Computed values

Q: What does PBEsol give for PdTi [P4/mmm, tetragonal]?
A: The mass density is 8.583 g/cm^3, the mean distance to the closest neighbouring atom is 2.752 Å, the a-axis length is 2.787 Å, the lattice constant c is 3.843 Å and the Ti-site bond length averaged over the 12 nearest neighbours is 2.764 Å.

Q: What does PBEsol give for 3R-ScCuO₂?
A: The mass density is 4.627 g/cm^3, the mean distance to the closest neighbouring atom is 1.891 Å, the a-axis length is 3.207 Å, the lattice constant c is 16.98 Å and the Sc-site bond length averaged over the 6 nearest neighbours is 2.111 Å.
When ScCuO2 (R-3m) is measured, a = 3.216, c = 17.089 Å (3-layer polytype, diffraction).

Task: estimate the r²SCAN result for IrCuGa₂ [P4/mmm, tetragonal].
Answer: mass density 12.12 g/cm^3, mean distance to the closest neighbouring atom 2.588 Å, a-axis length 3.064 Å, lattice constant c 5.771 Å and Ga-site bond length averaged over the 8 nearest neighbours 2.603 Å

Task: estimate the PBEsol result for SrMg₂Si₂ [P3̄m1, trigonal].
Answer: mass density 2.520 g/cm^3, mean distance to the closest neighbouring atom 2.797 Å, a-axis length 4.430 Å, lattice constant c 7.459 Å and Mg-site bond length averaged over the 4 nearest neighbours 2.706 Å

Q: What does PBEsol give for LiAsO3 [R-3c]?
A: The mass density is 3.919 g/cm^3, the mean distance to the closest neighbouring atom is 1.755 Å, the a-axis length is 5.115 Å, the lattice constant c is 14.57 Å and the As-site bond length averaged over the 3 nearest neighbours is 1.666 Å.
As measured, LiAsO3 (C2/c) has a density of 3.66 g/cm³ (single crystal, pycnometry).

Task: estimate the PBEsol result for Be2C [Fm-3m] (+1.6% biaxial strain in the (001) plane).
Answer: mass density 2.416 g/cm^3, mean distance to the closest neighbouring atom 1.886 Å, shortest C–neighbor distance in the first coordination shell 1.886 Å, largest C–ligand distance in the first coordination shell 1.886 Å and εzz (z normal to the (001) plane) -0.093 %
Measurements on unstrained Be2C (Fm-3m) find a density of 2.4 g/cm³.

Q: What does PBEsol give for MgCd₂S₃ [P3m1, trigonal]?
A: The mass density is 3.977 g/cm^3, the mean distance to the closest neighbouring atom is 2.484 Å, the a-axis length is 4.086 Å, the lattice constant c is 9.974 Å and the S-site bond length averaged over the 4 nearest neighbours is 2.500 Å.

Q: What does PBEsol give for In₃STe₂ [P3̄m1, trigonal]?
A: The mass density is 6.558 g/cm^3, the mean distance to the closest neighbouring atom is 2.933 Å, the a-axis length is 4.237 Å, the lattice constant c is 10.29 Å and the In-site bond length averaged over the 6 nearest neighbours is 2.992 Å.

Task: estimate the PBEsol result for Li₄MgZn₃As₄ [P4̄3m, cubic].
Answer: mass density 4.311 g/cm^3, mean distance to the closest neighbouring atom 2.562 Å, a-axis length 5.954 Å, mean bond length at the Zn site for 4-fold coordination 2.562 Å and mean bond length at the Mg site for 4-fold coordination 2.628 Å

Task: estimate the PBEsol result for B1 LiBr.
Answer: mass density 3.643 g/cm^3, mean distance to the closest neighbouring atom 2.705 Å, a-axis length 5.410 Å and Br-site bond length averaged over the 6 nearest neighbours 2.705 Å
Experiment gives it a density of 3464 kg/m³ (298 K) and a = 5.5 Å (rock-salt, powder X-ray diffraction).

Task: estimate the PBEsol result for ordered NaI₀.₇₅Br₀.₂₅ [Pm3̄m, cubic].
Answer: mass density 3.654 g/cm^3, mean distance to the closest neighbouring atom 3.155 Å, a-axis length 6.309 Å, mean bond length at the I site for 6-fold coordination 3.155 Å and mean bond length at the Br site for 6-fold coordination 3.155 Å

Q: What does PBEsol give for rock-salt CaSe [Fm-3m] (+3% uniaxial strain along [001])?
A: The mass density is 3.841 g/cm^3, the mean distance to the closest neighbouring atom is 2.920 Å, the shortest Se–neighbor distance in the first coordination shell is 2.920 Å, the largest Se–ligand distance in the first coordination shell is 3.019 Å and the average transverse strain is -0.395 %.
When unstrained CaSe (cubic, Fm-3m) is measured, the density is 3.8 g/cm³ (298 K).

Task: estimate the PBEsol result for Li [Im-3m] (+1.6% biaxial strain in the (001) plane).
Answer: mass density 0.572 g/cm^3, mean distance to the closest neighbouring atom 2.971 Å, shortest Li–neighbor distance in the first coordination shell 2.971 Å, largest Li–ligand distance in the first coordination shell 2.971 Å and εzz (z normal to the (001) plane) -3.578 %
When unstrained Li (Im-3m) is measured, the density is 0.534 g/cm³ (at STP).

Q: What does PBEsol give for α-Tl?
A: The mass density is 11.84 g/cm^3, the mean distance to the closest neighbouring atom is 3.380 Å, the a-axis length is 3.494 Å, the lattice constant c is 5.424 Å and the Tl-site bond length averaged over the 12 nearest neighbours is 3.437 Å.
As measured, Tl (P63/mmc) has a density of 11.85 g/cm³ (hex) and a = 3.457, c = 5.525 Å (α).

Q: What does PBEsol give for cubic BAs (-1.5% (001) biaxial strain)?
A: The mass density is 5.340 g/cm^3, the mean distance to the closest neighbouring atom is 2.054 Å, the shortest B–neighbor distance in the first coordination shell is 2.054 Å, the largest B–ligand distance in the first coordination shell is 2.054 Å and the εzz (z normal to the (001) plane) is 0.788 %.
In the lab, unstrained BAs (zincblende, F-43m) shows a density of 5.22 g/cm³ (300 K).

Q: What does PBEsol give for A15 Ta₃Au?
A: The mass density is 17.72 g/cm^3, the mean distance to the closest neighbouring atom is 2.664 Å, the a-axis length is 5.176 Å and the Au-site bond length averaged over the 12 nearest neighbours is 2.894 Å.
Experiment gives it a = 5.224 Å (A15).

Task: estimate the PBEsol result for Rh2CuAl [Pmm2].
Answer: mass density 9.400 g/cm^3, mean distance to the closest neighbouring atom 2.569 Å, a-axis length 2.747 Å, unit cell dimension b 4.074 Å, lattice constant c 4.678 Å and Rh-site bond length averaged over the 12 nearest neighbours 2.649 Å

Q: What does PBEsol give for TiMoHfC [P63mc]?
A: The mass density is 9.464 g/cm^3, the mean distance to the closest neighbouring atom is 2.328 Å, the a-axis length is 3.020 Å, the lattice constant c is 14.85 Å and the Hf-site bond length averaged over the 12 nearest neighbours is 3.052 Å.

Q: What does PBEsol give for TaWGe₄ [P4/mmm, tetragonal]?
A: The mass density is 11.81 g/cm^3, the mean distance to the closest neighbouring atom is 2.711 Å, the a-axis length is 3.330 Å, the lattice constant c is 8.310 Å and the Ta-site bond length averaged over the 10 nearest neighbours is 2.745 Å.

Q: What does PBEsol give for ordered In₀.₅Al₀.₅P [R3̄m, rhombohedral]?
A: The mass density is 4.668 g/cm^3, the mean distance to the closest neighbouring atom is 2.581 Å, the a-axis length is 3.716 Å, the lattice constant c is 18.18 Å and the Al-site bond length averaged over the 6 nearest neighbours is 2.532 Å.

Task: estimate the PBEsol result for TaSiN2 [P3m1].
Answer: mass density 9.061 g/cm^3, mean distance to the closest neighbouring atom 1.834 Å, a-axis length 2.948 Å, lattice constant c 5.772 Å and Si-site bond length averaged over the 4 nearest neighbours 1.769 Å

Task: estimate the PBEsol result for YAuO₂ [P6₃/mmc, hexagonal].
Answer: mass density 8.148 g/cm^3, mean distance to the closest neighbouring atom 2.075 Å, a-axis length 3.533 Å, lattice constant c 11.98 Å and Y-site bond length averaged over the 6 nearest neighbours 2.265 Å

Q: What does PBEsol give for ZrWTi₂Ge₄ [I4̄m2, tetragonal]?
A: The mass density is 7.894 g/cm^3, the mean distance to the closest neighbouring atom is 2.557 Å, the a-axis length is 5.188 Å, the lattice constant c is 10.34 Å and the Ge-site bond length averaged over the 6 nearest neighbours is 2.591 Å.

Task: estimate the r²SCAN result for IrCuIn₂ [P4/mmm, tetragonal].
Answer: mass density 12.00 g/cm^3, mean distance to the closest neighbouring atom 2.799 Å, a-axis length 3.362 Å, lattice constant c 5.940 Å and In-site bond length averaged over the 8 nearest neighbours 2.803 Å